{"formula": "ordered LiInSe₁.₅Te₀.₅", "sg": "C2", "xc": "r2SCAN+D3(BJ)-ATM", "formation energy [eV/atom]": -0.97}
{"formula": "ordered GaP₀.₂₅As₀.₇₅", "sg": "P4̄m2", "case": "on the lattice of Al4PAs3", "xc": "DFT (LDA)", "calculated smallest direct gap [eV]": 0.692, "experiment": "GaP0.25As0.75 (alloy, F-43m): band gap = 1.72 eV (film, photoluminescence)"}
{"formula": "ordered RuAl₀.₇₅In₂.₂₅", "sg": "P1", "xc": "PET-OMAD-S (machine-learned potential)", "transverse speed of sound in a polycrystal [km/s]": 2.682, "elastic Debye temperature [K]": 323.9}
{"formula": "AgLuZn₂", "sg": "R3̄m", "case": "on the lattice of LaAgZn2", "xc": "DFT-HSE06", "density of states within about 0.2 eV of the Fermi level [states/eV per atom]": 0.648, "mean Fermi velocity [10⁵ m/s]": 6.213}
{"formula": "AgZn₃", "sg": "I4/mmm", "xc": "DFT-r2SCAN", "resistivity times mean free path, ρλ (along c) [10⁻¹⁶ Ω m²]": 9.644}
{"formula": "AgCu₃YZn₂", "sg": "Fmm2", "xc": "DFT-PBEsol", "density of states within about 0.4 eV of the Fermi level [states/eV per atom]": 0.420, "shear modulus (Hill average) [GPa]": 37.80, "Young's modulus (Hill average) [GPa]": 102.0, "highest zone-centre vibration of the computed cell [cm⁻¹]": 259.8, "energy of mixing from YCu4Zn2 and YAg4Zn2 in the I4/mmm structure [meV/atom]": 20.20, "Poisson's ratio (Hill average)": 0.349}
{"formula": "Mg6TiO8", "sg": "Fm-3m", "xc": "LDA+U", "volume [Å³/atom]": 9.7}
{"formula": "ordered Mg₀.₅Hg₀.₅Te", "sg": "I4̄2d", "xc": "DFT-r2SCAN", "mean electron effective mass [m_e]": 0.12}
{"formula": "h-BN", "sg": "P63/mmc", "case": "at 4 GPa", "xc": "rev-vdW-DF2", "remark": "without LO-TO splitting", "highest zone-center phonon frequency [cm-1]": 1356, "experiment": "BN (hexagonal, AA' stacking, P63/mmc) at ambient pressure: highest zone-centre phonon = 1366 cm⁻¹ (Raman spectroscopy)"}
{"formula": "VTaP2", "sg": "Imm2", "xc": "PET-MAD-S 1.6 (machine-learned potential)", "remark": "without LO-TO splitting", "highest zone-center phonon frequency [cm-1]": 395}
{"formula": "Au3Sn", "sg": "Pmmn", "xc": "DFT-PBEsol", "elastic Debye temperature [K]": 136.5}
{"formula": "HfMo5", "sg": "P4/mmm", "xc": "DFT-r2SCAN", "volume [Å³/atom]": 16.4}